Computed values

1. MnFe₃Ni₁₂ intermetallic in P4/mmm, tetragonal: DFT (PBEsol) bulk modulus 221 GPa
2. YTlB2O6 in R-3: MACE-MPA-0+D3(BJ) (machine-learned potential) bulk modulus 129 GPa
3. MgHg3S4 in P-43m: DFT-LDA bulk modulus 67 GPa
4. Ba₂Cu₃ intermetallic in R3̄m, rhombohedral: MACE-MPA-0 (machine-learned potential) bulk modulus 26 GPa
5. CdSbTe2Cl in C2/m: r2SCAN meta-GGA bulk modulus 24 GPa
6. cesium nickel hydride Cs₂NiH₅ in P4/mmm, tetragonal: HSE06 hybrid DFT bulk modulus 20 GPa
7. MoAl₃ intermetallic in P6₃/mmc, hexagonal: EAM (force field) bulk modulus 67 GPa
8. yttrium gold zinc germanide YAuZn₂Ge in I4mm, tetragonal: PET-OMat-S (machine-learned potential) bulk modulus 85 GPa
9. tantalum digermanide in P4/nmm, tetragonal: PET-OMat-S (machine-learned potential) bulk modulus 141 GPa
10. La3Sb2Te in P63/mmc: PET-MAD-S 1.6 (machine-learned potential) bulk modulus 51 GPa
11. Co₂PtAl₄ intermetallic in R3m, rhombohedral, R3m chemical order, 75% hetero-pairs: PET-OMat-S (machine-learned potential) bulk modulus 147 GPa
12. Ba₃Ni intermetallic in Cmmm, orthorhombic: MACE-MPA-0 (machine-learned potential) bulk modulus 13 GPa
13. VFe in Imma: PET-OMat-S (machine-learned potential) bulk modulus 147 GPa [experiment: VFe (Pm-3m): bulk modulus = 176 GPa (ultrasonic pulse-echo)]
14. sodium barium arsenide NaBaAs in P6̄2m, hexagonal: SevenNet-0 (machine-learned potential) bulk modulus 26 GPa
15. Cs₂TeAt₆ in I4/mmm, tetragonal: PET-MAD-S 1.6 (machine-learned potential) bulk modulus 7 GPa
16. Ti₂FePt₉ intermetallic in P4/mmm, tetragonal: DFT (PBEsol) (remark: not the ground state) bulk modulus 264 GPa
17. hafnium selenide Hf₂Se₃ in C2/m, monoclinic, using the Hf₂S₃ cell parameters: SevenNet-0 (machine-learned potential) bulk modulus 107 GPa
18. ScPt₂Ag intermetallic in P4/mmm, tetragonal: PET-MAD-S 1.6 (machine-learned potential) bulk modulus 153 GPa
19. Cu₉NTe₃ in Pm3̄m, cubic: PET-MAD-S 1.6 (machine-learned potential) bulk modulus 89 GPa
20. TiB2 in P6/mmm, on the lattice of CrB2: DFT (PBEsol) bulk modulus 421 GPa [experiment: unstrained TiB2 (P6/mmm): bulk modulus = 247.5 GPa]
21. V₄HfC₄P in I4/mmm, tetragonal: MACE-MPA-0 (machine-learned potential) bulk modulus 213 GPa
22. BaPdBi2 in Cmcm: DFT (PBEsol) bulk modulus 55 GPa
23. palladium gold antimonide Pd₅AuSb in P4/mmm, tetragonal: DFT (PBEsol) bulk modulus 169 GPa
24. BaAl2HfO6 in R-3: DFT (PBEsol) bulk modulus 115 GPa
25. Cu2CoAl4 in P4/mmm: HSE06 hybrid DFT bulk modulus 128 GPa
26. potassium mercury chloride K₂HgCl₄ in C2/m, monoclinic: r2SCAN meta-GGA bulk modulus 19 GPa
27. tetragonal lanthanum vanadate in I4₁/amd, tetragonal: HSE06 hybrid DFT bulk modulus 113 GPa [experiment: LaVO4 (I41/amd): bulk modulus = 93 GPa (nanostructure, high-pressure XRD)]
28. WRh₂Co intermetallic in Cmcm, orthorhombic: MACE-MPA-0 (machine-learned potential) bulk modulus 310 GPa
29. MnCo₂In intermetallic in Fm3̄m, cubic: HSE06 hybrid DFT (remark: doubtful) bulk modulus 88 GPa
30. B₇N₄P₃ in I4̄m2, tetragonal: PET-MAD-S 1.6 (machine-learned potential) bulk modulus 248 GPa
31. IrC6N6H3 in P-31m: PET-OMat-S (machine-learned potential) bulk modulus 50 GPa
32. BaMg5Ga2 in Immm: SevenNet-0 (machine-learned potential) bulk modulus 32 GPa